First-principles data

Crystal & Space group & Method & V/N [Å³/atom] & observed \\
\hline
BP₁₅Pd₄₈ & Cm & PBEsol & 14.2 & - \\
B2 YZn & Pm-3m & PBEsol & 21.8 & volume 22.56 Å³/atom (diffraction) \\
Ti₃RhN (titanium rhodium nitride) & Cmcm & r2SCAN & 13.4 & - \\
Ag₈Cd₃PbSe₈Si₄Te₈ & C2 & r²SCAN+rVV10 & 28.1 & - \\
SnO & Cmce & vdW-DF3-opt2 & 18.0 & SnO (P4/nmm): volume 18.13 Å³/atom (296 K, diffraction) \\
Ir-Cd-In compound IrCdIn & Pmmm & r2SCAN & 21.2 & - \\
Ag₂CrO₂ (silver chromium oxide) & P3̄m1 & r2SCAN & 13.0 & - \\
monoclinic ZrO2 & P21/c & r2SCAN & 11.8 & volume 11.72 Å³/atom (diffraction) \\